Within PET-OMAD-S (machine-learned potential), In3GaSb4 (R3m, No. 160) is found to have a ΔE_f of -0.07 eV atom⁻¹.
Within DFT-PBE, NiCuAl (Cm, No. 8) (ε_[001] = -1.2%, uniaxial) is found to have a density of states within about 0.2 eV of the Fermi energy of 0.503 states/eV per atom, a ΔE vs. the undeformed cell of 0.681 meV atom⁻¹ and a longitudinal stress in uniaxial tension (+) or compression (−) of -1.533 GPa.
Within DFT-r2SCAN, a 2D sheet of NbMoS4 is found to have a workfunction of 6.16 eV.
Within rSCAN, TaV3C4 (P-6m2, No. 187) (remark: doubtful) is found to have a density of states within about 0.2 eV of the Fermi energy of 0.617 states/eV per atom.
Ti2TaAlRu4 (P4/mmm, No. 123) was studied in DFT-r2SCAN, where its ΔE_f equals -0.83 eV atom⁻¹.
HfO2 (P3_121, No. 152) was studied in PET-OMat-S (machine-learned potential), where its cell volume per atom equals 24.9 Å³/atom. As measured, HfO2 (P21/c) has a volume of 11.53 Å³/atom (diffraction).
Within PET-OMAD-S (machine-learned potential), SrPbTi2O6 (P4/mmm, No. 123) is found to have a cell volume per atom of 11.9 Å³/atom.
Ti3VSi4 (Pmmm, No. 47) (ε_[100] = +2.4%, uniaxial) was studied in PET-OMat-S (machine-learned potential), where its ΔE vs. the undeformed cell equals 3.627 meV atom⁻¹ and its longitudinal stress in uniaxial tension (+) or compression (−) equals 3.171 GPa.
GaBN2 (Aem2, No. 39) was studied in r²SCAN+rVV10 (remark: doubtful), where its harmonic average of the effective mass of holes over crystal directions equals 1.182 m0.
Within HSE06@PBE, Na2O (Fm-3m) (+0.8% biaxial strain in the (110) plane) is found to have a calculated bandgap of 3.45 eV.
Ti4TeS3 (P-6m2) (+1.5% shear strain between [1-100] and [11-20]) was studied in DFT-r2SCAN, where its density of states within about 0.2 eV of the Fermi energy equals 0.617 states/eV per atom, its ΔE vs. the undeformed cell equals 0.689 meV atom⁻¹ and its shear stress component equals 0.884 GPa.
Ag4Sb4Se7S (R3m, No. 160) was studied in SevenNet-l3i5 (machine-learned potential), where its ΔE_f equals -0.18 eV atom⁻¹.
Within DFT (LDA), HfSiO4 (I-4m2, No. 119) is found to have a lowest optical phonon frequency at Γ (imaginary shown as negative) of 179.0 1/cm, an average high-frequency dielectric constant of 3.888, a long-wavelength index of refraction (isotropic average) of 1.972 and a double refraction (n_e − n_o) of 0.038. In experiments on HfSiO4 (phase not stated), the electronic permittivity is 3.8.
Within DFT (LDA), GePbC2 (P-6m2, No. 187) (remark: doubtful) is found to have a harmonic average of the effective mass of holes over crystal directions of 0.818 m0.
GaAlN2 (P3m1, No. 156) (-1.5% uniaxial deformation along [1-100], cell otherwise fixed) was studied in DFT-PBEsol, where its lowest optical phonon frequency at Γ (imaginary shown as negative) equals 177.6 1/cm.
Mg3InAlO6 (R3m) (at 10 GPa) was studied in DFT-PBE, where its calculated minimum direct band gap equals 1.771 eV.